Computed values

- RbCsGeCl₄ (I4mm), +2% uniaxial strain along [110]: TPSSh E_strained − E_unstrained 0.256 meV atom⁻¹, uniaxial stress (tension positive) 0.401 GPa
- monoclinic disilver carbonate, at 8 GPa: HSE06 calculated lowest direct bandgap 2.753 eV
- K2ZnPbO4 (P2/m): HSE06 average volume per atom 14.2 Å3/atom
- tetrafluorogermane (GeF₄) (I4̄3m), at 2 GPa: vdW-DF3-opt1 average volume per atom 13.5 Å3/atom; vs experimental value: GeF4 (I-43m) at ambient pressure: volume 16.50 Å³/atom (diffraction)
- zinc-blende GaN (F-43m), -3% biaxial strain in the (110) plane: HSE06 calculated lowest direct bandgap 3.126 eV; vs experimental value: unstrained GaN (zinc blende, F-43m): band gap 3.28 eV (direct)
- YLa₃S₆ (P3m1), -1% biaxial strain in the (11-20) plane: rev-vdW-DF2 calculated band gap Eg 2.09 eV
- Ti2GaN (R-3m), at 5 GPa: PBEsol lowest ω_opt(Γ) (< 0 if imaginary) 141.0 cm⁻¹
- BiCoS (Pmn2₁), +2.25% biaxial strain in the (010) plane: SevenNet-l3i5 (machine-learned potential) E_strained − E_unstrained 6.748 meV atom⁻¹, average in-plane stress (tensile positive) 2.606 GPa
- Pb₄AgNi (P4/mmm): OFR2 mean density of states in a window of roughly ±0.2 eV centred on EF 0.531 states/eV per atom
- Cu₃KO₂ (P3̄m1), on the lattice of RbCu3O2: TASK calculated lowest direct bandgap 2.215 eV
- NiSi (P63/mmc): HSE06 (remark: doubtful: it includes the strain energy of another functional's geometry) total energy with respect to the Pnma structure 528.6 meV atom⁻¹
- Ru₃V (P6₃/mmc): MACE-MPA-0 (machine-learned potential) formation energy -0.13 eV per atom
- Ru₂WNbTa₂ (Cmmm), -1.5% uniaxial strain along [001]: optB88-vdW mean density of states in a window of roughly ±0.2 eV centred on EF 0.732 states/eV per atom
- Ca4IrRhAg2N2 (I4/mmm): r²SCAN formation energy -0.63 eV per atom
- Hg3Zn5S5Se3 (P3m1), +1.2% biaxial strain in the (0001) plane: Stillinger-Weber (force field) lowest ω_opt(Γ) (< 0 if imaginary) 23.78 cm⁻¹
- LiScNiPb (F-43m): r²SCAN calculated band gap Eg 0.45 eV
- Na2H2S (C2/c): r²SCAN calculated band gap Eg 4.26 eV
- BaLi₂Se₂ (P3̄m1), on the lattice of Li2SrSe2: HSE06 calculated lowest direct bandgap 3.726 eV
- K2Li2ThO4 (C2/m): r²SCAN lowest ω_opt(Γ) (< 0 if imaginary) 86.19 cm⁻¹, ⟨ε∞⟩ 3.018, zero-frequency electronic refractive index (directional average) 1.737
- RhMo₃Ti₄ (Pmmm): PBEsol mean density of states in a window of roughly ±0.2 eV centred on EF 1.146 states/eV per atom, G_Hill 47.36 GPa, aggregate Young's modulus Y (VRH) 131.4 GPa, Poisson's ratio from the Hill-averaged bulk and shear moduli 0.388, vL (polycrystal) 5.660 km s⁻¹, polycrystalline shear wave velocity 2.426 km s⁻¹
- Ba₄TeSI₂ (P2/m): r²SCAN (remark: without LO-TO splitting) highest phonon wavenumber at q = 0 (without LO–TO splitting) 186 cm⁻¹
- Ga₄HgZnAg₂La₂ (C222): rVV10+U calculated band gap Eg 0.00 eV
- Cu2CdTiS2Se2 (Fmm2), on the lattice of Cu2ZnTiS2Se2: HSE06 calculated band gap Eg 1.51 eV
- 1T-niobium(IV) selenide, at 8 GPa: rVV10 mean density of states in a window of roughly ±0.2 eV centred on EF 0.543 states/eV per atom, mean magnitude of the group velocity on the Fermi surface 5.206 10⁵ m/s
- InCsTe₂ (I4̄m2): SG4 hole effective mass (harmonic mean over directions) 0.735 m0, G_Hill 12.14 GPa, aggregate Young's modulus Y (VRH) 30.73 GPa, second-order elastic constant C11 47.72 GPa, second-order elastic constant C12 7.19 GPa
- Al₄Ti₂La (I4/mmm): WC average volume per atom 18.7 Å3/atom
- NiLuSiN (P4/nmm): LDA mean density of states in a window of roughly ±0.2 eV centred on EF 0.290 states/eV per atom
- ordered ScTe₁.₇₅Se₀.₂₅ (Cm): PET-OMat-S (machine-learned potential) average volume per atom 26.6 Å3/atom
- FeInCu₂Se₄ (I4̄2m): PET-OMat-S (machine-learned potential) formation energy -0.30 eV per atom
- Ga₄PAsSb₂ (Pmm2): PBEsol formation energy -0.19 eV per atom
- In₂Al₅As₆Bi (R3m): LDA mean density of states in a window of roughly ±0.4 eV centred on EF 0.120 states/eV per atom
- Cs₂AsCl₅ (I4mm): PBEsol G_Hill 5.80 GPa, aggregate Young's modulus Y (VRH) 14.70 GPa, second-order elastic constant C11 16.58 GPa, second-order elastic constant C12 6.01 GPa, second-order elastic constant C13 8.14 GPa